Calculated properties

DFT-PBE gives hcp Zn in P63/mmc a volume per atom of 15 Å3/atom. As measured, it has a volume of 15.21 Å³/atom (diffraction).
DFT (LDA) predicts that δ-WN in P-6m2 has a heat of formation of -0.5 eV per atom. Experiment gives it a formation enthalpy of -24.5 kJ/mol (δ, WC-type, 298 K).
DFT-PBE gives GeHf$_2$O$_6$ in C2 ((100)-plane biaxial strain: +2.4%) a cell length a of 9.953 Å, a cell length b of 6.172 Å, a cell parameter along the c axis of 6.548 Å, a density ρ of 4.339 g/cm^3, an average distance from each atom to its closest neighbor of 1.843 Å and a shortest O nearest-neighbour distance of 1.758 Å.
DFT-PBEsol predicts that CaTiB4C4 in P4/m (-3% biaxial strain in the (001) plane) has a volume per atom of 9 Å3/atom.
DFT-PBEsol predicts that Sc$_2$NbVAl$_4$Sb$_4$ in C222 ((010)-plane biaxial strain: -1.6%) has a d$_{max}$ from Al to its first coordination shell of 3.544 Å and a (010) out-of-plane strain of 0.648 %.
SevenNet-0 (machine-learned potential) gives Sn$_2$Ge$_3$Si$_7$ in P3m1 a heat of formation of 0.1 eV per atom.
DFT (LDA) predicts that yttrium phosphide in Fm$\bar{3}$m has a density of states within about 0.2 eV of the Fermi energy of 0.115 states/eV per atom, an arithmetic mean of the Voigt and Reuss shear moduli of 66.82 GPa, an E$_{VRH}$ of 163.8 GPa, a stiffness matrix element C11 of 242.0 GPa, a stiffness matrix element C12 of 28.46 GPa and a stiffness matrix element C44 of 48.37 GPa.
DFT-PBEsol predicts that Ta2CSi in Pmmn (at 3 GPa) has a volume per atom of 14 Å3/atom.
GFN1-xTB (tight binding) predicts that InAl$_7$P$_5$As$_3$ in Cm has a volume per atom of 22 Å3/atom.
vdW-DF-C09 predicts that ordered Mg$_{0.75}$Zn$_{0.25}$O in C2/m has a theoretical bandgap of 3.1 eV.
DFT-r2SCAN predicts that ordered Hf$_{0.5}$Zr$_{0.5}$N in C2/m (at the lattice parameters of HfTiN$_2$) has a density of states within about 0.4 eV of the Fermi energy of 0.270 states/eV per atom.
DFT-r2SCAN gives ordered Mg$_{0.2}$Zn$_{0.8}$O in C2/m ((001)-plane biaxial strain: -0.5%) a static k value of 20.